Computed values

According to HSE06 hybrid DFT, Ba2CaIn2O6 (I4/mmm) has a cell volume per atom of 15.9 A^3/atom.

According to r2SCAN+U, lithium iron(III) oxide (LiFeO2) (Fd-3m) has a magnetic moment of 1.25 μB/atom.

Measurements on CdTiO3 (R-3) find a density of 5.8 g/cm³ (ilmenite). According to r2SCAN meta-GGA, ilmenite CdTiO3 (R-3) has a mass density of 5.85 g/cm3, an energy relative to competing phases of -27 meV per atom and an E_coh per atom of 5.40 eV per atom.

According to r2SCAN meta-GGA, hafnium(IV) nitride (Hf3N4) (I-43m) has a ΔEf of -1.76 eV per atom.

According to r2SCAN meta-GGA, NbNi5Zn2Sb2 (I4/mmm) (remark: the magnetic order is undecided) has a magnetic moment of 0.00 μB/atom.

According to r2SCAN+rVV10, (NO)2(S2O7) (C2/c) has a cell volume per atom of 12.4 A^3/atom.

According to r2SCAN meta-GGA, Ti2Ir2Au2Al (I4/mmm) has an energy relative to competing phases of 130 meV per atom, an E_coh per atom of 5.56 eV per atom and a D(EF) of 0.54 per eV per atom.

According to r2SCAN meta-GGA, a neutral O-site vacancy in silver niobate (AgNbO3) (R3c) has a change in total supercell magnetisation on introducing a vacancy of 0.00 μ_B.

At the r2SCAN+rVV10 level, Ba5YO6 (C2/m) shows a B0 of 86 GPa.

At the r2SCAN+rVV10 level, the (001) Ga3Se2S surface (Cmcm) shows a surface energy of 0.13 J m⁻².

At the r2SCAN meta-GGA level, RhBe4Ga (F-43m) shows a mass density of 6.08 g/cm3, an energy relative to competing phases of -46 meV per atom, an E_coh per atom of 4.34 eV per atom and a D(EF) of 0.09 per eV per atom.

At the r2SCAN meta-GGA level, Rh2AlGe (P4/mmm) shows a magnetic moment of 0.00 μB/atom.

Experiment gives WMoSe2S2 (alloy, P63/mmc) an optical gap of 1.74 eV (nanostructure, UV-Vis absorbance). According to HSE06 hybrid DFT, WMoSe2S2 (Pmma) has a calculated direct band gap of 1.72 eV and a calculated energy gap including spin-orbit interaction of 1.29 eV.

At the r2SCAN meta-GGA level, KLiAgSbS4 (P-42_1m) shows a B0 of 31 GPa.

At the DFT (PBEsol) level, the (111) Ti13Ir4Pd15N6 surface (Pm-3m) shows a surface energy of 2.25 J m⁻².

According to r2SCAN meta-GGA, C15b HfNi5 has an rms Fermi velocity of 2.22 10⁵ m/s, an intraband plasma frequency for a-axis polarisation of 2.84 eV, an ωp,b of 2.84 eV and a plasma energy along the c direction of 2.84 eV.

At the r2SCAN meta-GGA level, K2BeSiH6 (P3m1) shows a calculated direct band gap of 3.82 eV.

At the r2SCAN meta-GGA level, Na7CuGa8Si16O48 (C2) shows a magnetic moment of 0.00 μB/atom.

At the r2SCAN+U level, ordered Mg0.75Cd0.25VF4 (Immm) shows a maximum local magnetic moment of 2.27 μ_B, a μ_0M_s of 0.00 T and an energetic preference for ferromagnetism over the lowest-lying alternative ordering of -15 meV per magnetic atom.

According to HSE06 hybrid DFT, ordered MgSe0.5S0.5 (R-3m) has a calculated direct band gap of 3.75 eV and a calculated energy gap including spin-orbit interaction of 2.77 eV.

At the r2SCAN meta-GGA level, CaLaN3 (Cm) shows a calculated direct band gap of 0.67 eV.

According to r2SCAN+rVV10, SrTi4Zn (P-3m1) (spin polarization neglected) has a ΔEf of -0.02 eV per atom.

At the r2SCAN meta-GGA level, Cd2AlTaO6 (P2_1/c) shows a mass density of 8.07 g/cm3, an energy relative to competing phases of 8 meV per atom and an E_coh per atom of 5.52 eV per atom.

According to r2SCAN meta-GGA, ZrAu (P4/nmm) has a shear modulus of elasticity of 60 GPa and an E of 158 GPa.